Computed values

compound  symmetry  case  theory  remark  result  observed
Co3NiGeSi3  R3, #146  -  mBEEF  -  DOS near E_F (about ±0.2 eV) 0.381 states/eV per atom  -
Sc3C2  P-3m1, #164  at a pressure of 10 GPa  LDA  -  DOS near E_F (about ±0.2 eV) 0.369 states/eV per atom  -
Hf2Zr3Rh  R-3m, #166  in the unit cell of Hf2Ti3Rh  LAK  -  DOS near E_F (about ±0.2 eV) 0.923 states/eV per atom  -
IrSi2  Fm-3m, #225  -  r2SCAN  -  DOS near E_F (about ±0.2 eV) 0.314 states/eV per atom; average v_F 8.678 10⁵ m/s; Drude plasma energy ħω_p averaged over directions 6.650 eV; direction-averaged ρλ 10.61 10⁻¹⁶ Ω m²  -
titanium arsenide  P6_3/mmc, #194  [11-20] axis strained uniaxially by +4.5%  LAK  -  DOS near E_F (about ±0.2 eV) 0.491 states/eV per atom; strain energy per atom 16.57 meV atom⁻¹; uniaxial stress (tension positive) 6.045 GPa  -
ordered Sn0.9Si0.1  R3m, #160  -  MGGAC  -  DOS near E_F (about ±0.2 eV) 0.028 states/eV per atom  -
ZrAgGa  C2/m, #12  -  r2SCAN  -  DOS near E_F (about ±0.2 eV) 0.564 states/eV per atom; Drude plasma energy ħω_p averaged over directions 3.421 eV; direction-averaged ρλ 17.72 10⁻¹⁶ Ω m²  -
C15 TaV2  Fd-3m, #227  -  SCAN+rVV10  -  DOS near E_F (about ±0.2 eV) 1.465 states/eV per atom  -
SrHg3Ga  I4mm, #107  -  HSEsol  -  DOS near E_F (about ±0.2 eV) 0.360 states/eV per atom  -
CdPd5As  P4/mmm, #123  -  SCAN  -  DOS near E_F (about ±0.2 eV) 0.335 states/eV per atom  -
BaAg2InSn  I-4m2, #119  -  r²SCAN+SOC  -  DOS near E_F (about ±0.2 eV) 0.504 states/eV per atom  -
ordered Ba0.5Sr0.5Ni2  Immm, #71  -  HSE06  doubtful: the average over energy may be far from the value at the Fermi level itself, and can even change the other way  DOS near E_F (about ±0.2 eV) 0.286 states/eV per atom  -
SrZn2SnSi  I4mm  on the lattice of SrZn2GaSi  HSE12s  -  DOS near E_F (about ±0.2 eV) 0.164 states/eV per atom  -
L10 CoPt  P4/mmm, #123  uniaxial ε_[001] = +2%, ε_⊥ = 0  PBEsol  -  DOS near E_F (about ±0.2 eV) 1.090 states/eV per atom; average v_F 3.947 10⁵ m/s; spin polarization near the Fermi level -62.71 %; highest spin magnetic moment among all atomic sites 1.895 μ_B; strain energy per atom 5.469 meV atom⁻¹; uniaxial stress (tension positive) 6.577 GPa  CoPt (P4/mmm): ordered moment 1.7 μB (for Co, on a powder)
CoAg5  Cmmm  -  LDA  not the ground state  DOS near E_F (about ±0.2 eV) 1.122 states/eV per atom; spin polarization near the Fermi level -74.50 %; highest spin magnetic moment among all atomic sites 1.568 μ_B  -
TiRh2Al3  P4/mmm  +1.5% biaxial strain in the (001) plane  HSE06  -  DOS near E_F (about ±0.2 eV) 0.282 states/eV per atom; strain energy per atom 5.718 meV atom⁻¹; average in-plane normal stress (+ tensile, − compressive) 4.013 GPa  -
BaMgCu  P-6m2  -  SG4  -  DOS near E_F (about ±0.2 eV) 0.653 states/eV per atom; average v_F 5.113 10⁵ m/s; Drude plasma energy ħω_p averaged over directions 4.208 eV; intraband plasma frequency ω_p (E ∥ ab) 4.567 eV; c-axis unscreened plasma energy 3.380 eV; direction-averaged ρλ 16.93 10⁻¹⁶ Ω m²  -
Mo2TiTe6  R-3, #148  in the unit cell of Hf2TiTe6  r²SCAN+rVV10  -  DOS near E_F (about ±0.2 eV) 0.472 states/eV per atom; spin polarization near the Fermi level 70.05 %; highest spin magnetic moment among all atomic sites 2.083 μ_B  -
TiRh5  Cmmm, #65  uniaxial ε_[001] = +2%, ε_⊥ = 0  HISS  -  DOS near E_F (about ±0.2 eV) 0.579 states/eV per atom; strain energy per atom 7.095 meV atom⁻¹; uniaxial stress (tension positive) 8.128 GPa  -
Zr2NiIn  P4/mmm, #123  -  PBEsol+SOC  doubtful  DOS near E_F (about ±0.2 eV) 1.022 states/eV per atom  -
SrAu  R-3m, #166  -  vdW-DF-C09  -  DOS near E_F (about ±0.2 eV) 0.455 states/eV per atom; average v_F 6.363 10⁵ m/s; Hill-averaged shear modulus G_H 8.17 GPa; aggregate Young's modulus Y (VRH) 22.44 GPa; c11 75.92 GPa; c12 53.34 GPa  -
Mg2Cu3S4Te  R3m, #160  -  r²SCAN-L  -  DOS near E_F (about ±0.2 eV) 0.683 states/eV per atom  -
Sr2CuZnO4  P4/mmm, #123  -  PBEsol  -  DOS near E_F (about ±0.2 eV) 0.084 states/eV per atom; Hill-averaged shear modulus G_H 29.64 GPa; aggregate Young's modulus Y (VRH) 78.95 GPa; c11 182.7 GPa; c12 50.57 GPa; c13 31.66 GPa  -
Ti2VMoN2  Imm2, #44  uniaxial ε_[001] = -3%, ε_⊥ = 0  r²SCAN+rVV10  -  DOS near E_F (about ±0.2 eV) 0.636 states/eV per atom; strain energy per atom 9.110 meV atom⁻¹; uniaxial stress (tension positive) -8.340 GPa  -
Zr2ZnN  R-3m, #166  -  PBEsol  -  DOS near E_F (about ±0.2 eV) 0.592 states/eV per atom; average v_F 3.321 10⁵ m/s; Hill-averaged shear modulus G_H 58.92 GPa; aggregate Young's modulus Y (VRH) 154.3 GPa; c11 268.3 GPa; c12 65.94 GPa  -
La6As3P  Cm  +1.5% uniaxial strain along [100]  r2SCAN  -  DOS near E_F (about ±0.2 eV) 0.741 states/eV per atom  -
Z-phase NbCrN  -  +1.5% shear, axes [100] and [001]  r2SCAN  -  DOS near E_F (about ±0.2 eV) 0.364 states/eV per atom; strain energy per atom 1.030 meV atom⁻¹; shearing stress (τ) 1.968 GPa  -
AgTaCu2  P-6m2, #187  -  r2SCAN  -  DOS near E_F (about ±0.2 eV) 0.508 states/eV per atom; average v_F 5.646 10⁵ m/s; Drude plasma energy ħω_p averaged over directions 5.966 eV; intraband plasma frequency ω_p (E ∥ ab) 6.543 eV; c-axis unscreened plasma energy 4.601 eV; direction-averaged ρλ 9.530 10⁻¹⁶ Ω m²  -
RuCo2Ga3  P4/mmm, #123  -  PBEsol  -  DOS near E_F (about ±0.2 eV) 0.501 states/eV per atom; Hill-averaged shear modulus G_H 96.11 GPa; aggregate Young's modulus Y (VRH) 249.8 GPa; c11 294.8 GPa; c12 164.7 GPa; c13 158.4 GPa  -
ZrNbAl4  F-43m, #216  -  WC  -  DOS near E_F (about ±0.2 eV) 0.395 states/eV per atom  -
Au3In4  Cmmm, #65  -  HSE06  -  DOS near E_F (about ±0.2 eV) 0.321 states/eV per atom  -
CaTi2Pt3  P4/mmm, #123  -  HSE06  -  DOS near E_F (about ±0.2 eV) 0.556 states/eV per atom  -